At the r2SCAN level, Mg2Sb2O7 (space group C2/m) shows an average distance between Mg and its 6 nearest neighbours of 2.150 Å. According to GLLB-SC, GeTiO4 (space group P2/c) has a calculated band gap Eg of 4.37 eV. At the r2SCAN+D3(BJ) level, Cu2VTeS3 (space group Cm) (-0.75% biaxial strain in the (001) plane) shows a lattice parameter a of 7.479 Å, a b of 7.790 Å, a length of lattice vector c of 5.207 Å, a ρ_calc of 4.412 g/cm3, an average nearest-neighbor distance of 2.239 Å and a shortest Te–neighbor distance in the first coordination shell of 2.538 Å. At the PET-OMat-S (machine-learned potential) level, GaAl6P7 (space group I-4m2) shows a compression modulus of 81 GPa. According to r2SCAN, MgSc2ZrO (space group P4/mmm) has a lattice parameter a of 4.434 Å, a length of lattice vector c of 4.564 Å, a ρ_calc of 4.098 g/cm3, an average nearest-neighbor distance of 2.414 Å and an average distance between Sc and its 2 nearest neighbours of 2.217 Å. According to WC, RbLiTe (space group P-6m2) has a me* of 0.22 m₀. According to PBEsol, Mg3Zn3Se5Te (space group P3m1) has a compression modulus of 52 GPa. At the r2SCAN level, ilmenite ZnSnO3 shows a static relative permittivity of 13.8. According to BEEF-vdW, Ir2Cd3 (space group P-3m1) has a lowest Γ-point phonon frequency excluding acoustic modes (imaginary reported as negative) of 69.21 cm-1. At the HSE06 level, SrZrPt2Zn2 (space group P-3m1) shows a compression modulus of 80 GPa. At the HSE06+BSE level, thortveitite-type In2Ge2O7 shows a n(589 nm) with excitonic effects of 1.993. At the AM05 level, HgTlAlSeTe3 (space group P1) shows an average volume per atom of 32.5 Å³ per atom. According to LDA, CsK2I3 (space group P-3m1) has a lowest Γ-point phonon frequency excluding acoustic modes (imaginary reported as negative) of 48.11 cm-1. At the SCAN level, ScB4N5 (space group I-4m2) shows a DOS near EF (about ±0.2 eV) of 0.082 states/eV per atom. According to optB88-vdW, Fe3Ge (space group Fm-3m) (+2.4% uniaxial strain along [111]) has a net spin moment of 1.30 Bohr magnetons per atom. In experiments on unstrained Fe3Ge (Fm-3m), the saturation moment per atom is 1.323 μB (saturation magnetisation). According to rSCAN, NaBaAlH6 (space group F-43m) has an average volume per atom of 12.6 Å³ per atom.